{"compound": "GaN", "measured": "formation enthalpy = -160 kJ/mol (298 K, thermochemical tables)", "method": "DFT (PBE)", "formation energy from the elements [eV/atom]": -0.46}
{"compound": "Mn2CuNiIn8", "space_group": "P422", "method": "DFT (PBE)", "formation energy from the elements [eV/atom]": 0.01}
{"compound": "Ni3Pt3CoFe", "space_group": "P-4m2, No. 115", "method": "DFT (LDA)", "formation energy from the elements [eV/atom]": -0.06}
{"compound": "LuYH6O6", "space_group": "P-6, No. 174", "method": "DFT (PBE)", "remark": "doubtful: it includes the strain energy of another functional's geometry", "formation energy from the elements [eV/atom]": -1.90}